Simulation summary

Crystal, Space group, Case, lab value, Functional, Remark, Result
MoV2HfO10, Pmn21, "Zr replacing Hf (Zr_Hf), 1 out of 4", -, DD-r2SCANH, -, calculated widest gap near the Fermi level 4.409 eV; calculated gap between filled and empty levels 4.409 eV
monoclinic sodium hydroxide, P21/m, -, -, hybrid DFT (HSE06), -, calculated widest gap near the Fermi level 4.792 eV; calculated gap between filled and empty levels 4.792 eV
O1-nickel dioxide, P-3m1, "Zn replacing Ni (Zn_Ni), doped with 16.7% zinc", -, r2SCAN+rVV10, -, calculated widest gap near the Fermi level 0.458 eV; calculated gap between filled and empty levels 0.372 eV
trigonal LN, -, "Pt replacing Li (Pt_Li), 1 out of 14", undoped LiNbO3 (R3c): band gap = 3.88 eV (UV absorption edge), sX-LDA, doubtful, calculated widest gap near the Fermi level 1.340 eV
ordered Mg0.75Cd0.25Se, P-43m, -, -, revPBE0, -, calculated widest gap near the Fermi level 3.774 eV; calculated gap between filled and empty levels 3.774 eV
ilmenite cadmium metastannate, R-3, "Ir replacing Cd (Ir_Cd), 1 out of 8", "undoped CdSnO3 (ilmenite, R-3): band gap = 3.07 eV", MS-PBEl, -, calculated widest gap near the Fermi level 1.411 eV; calculated gap between filled and empty levels 0.000 eV
K2BC3N3, Fdd2, "S replacing N (S_N) (4-fold site), 1 out of 12", -, DFT-PBEsol, -, calculated widest gap near the Fermi level 0.971 eV; calculated gap between filled and empty levels 0.971 eV
TcNiBr6, P-31m, -, -, CAM-B3LYP, "doubtful: the run may have ended in a false, metastable or unconverged electronic or spin state", calculated widest gap near the Fermi level 4.405 eV; calculated gap between filled and empty levels 4.405 eV; largest spin moment on one atom 1.554 μB